| crystal | symmetry | case | measured | theory | remark | result |
|---|---|---|---|---|---|---|
| Au1 Ca1 Cu1 La1 | #216 | - | - | r2SCAN-L | - | cell volume per atom 24.4 Å^3/atom |
| Ru3 Si1 Zr2 | #166 | - | - | LDA (VWN) | - | average DOS within approximately ±0.2 eV of the Fermi level 0.980 states/eV per atom |
| Zn1 Zr2 | #12 | - | - | r²SCAN | - | D_calc 6.723 g/cc; mean nearest-neighbour distance 2.919 angstrom; lattice constant a 11.77 angstrom; unit-cell parameter b 3.290 angstrom; unit-cell edge length c 6.583 angstrom; angle between the a and c axes of the conventional cell 106.2 deg |
| Al2 Ir1 Nb1 | #123 | - | - | LDA | - | calculated electronic band gap 0.00 eV |
| Ag1 Cs2 F6 Na3 | #5 | - | - | GGA-PBEsol | - | calculated electronic band gap 2.68 eV |
| Fe1 Nb10 Re1 | #139 | - | - | MACE-MPA-0 (machine-learned potential) | - | heat of formation -0.06 eV atom⁻¹ |
| BaMgAsBr | P4/nmm | -1% biaxial strain in the (110) plane | - | r²SCAN | - | low-frequency dielectric constant 15.6 |
| ordered LiTa0.5Nb0.5Se3 | #146 | - | - | r²SCAN | - | electron band mass 0.53 mₑ |
| K3 O6 Rb1 S1 Se1 | #156 | - | - | HSE06+BSE | - | binding energy Eb of the lowest-energy direct exciton 1.971 eV; lowest bright exciton energy 4.191 eV; index of refraction n at a wavelength of 589 nm accounting for electron-hole attraction 1.733 |
| white tin (elemental tin) | - | +2% biaxial strain in the (110) plane | unstrained Sn (I41/amd): volume = 27.06 Å³/atom (298 K, diffraction) | LDA | - | cell volume per atom 27.4 Å^3/atom |
| NaRhBr6 | R-3 | - | - | r²SCAN | doubtful | unit-cell edge length c 16.99 angstrom |
| Li2TiN2 | P-3m1 | +1.2% uniaxial strain along [1-100] | - | r²SCAN | - | average Poisson strain -0.256 % |